First-principles data

[PBEsol] rutile VO2, +1.5% uniaxial strain parallel to [110]: net moment = 0.33 μB per atom
[HSE06] TlNO2 (space group P3121, #152): lattice constant a = 5.684 Å, lattice constant c = 7.499 Å, density = 5.944 g/cm³, mean distance to the nearest neighbour = 1.663 Å, shortest distance from Tl to its first shell of neighbours = 2.897 Å, longest distance from Tl to its first shell of neighbours = 3.326 Å [measured: a = 5.549, c = 7.323 Å (neutron powder diffraction); TlNO2 (CsCl type, Pm-3m): density = 5.7 g/cm³ (single crystal, displacement in xylene)]
[r2SCAN] RuCo3Ni3 (space group R3m): density of states within about 0.2 eV of the Fermi level = 1.123 states/eV per atom, spin polarisation near the Fermi level = -54.83 %, largest spin moment on one atom = 1.999 μB
[MS-PBEl] Zr7HfC4As (space group R3m, #160): energy of formation = -0.78 eV per atom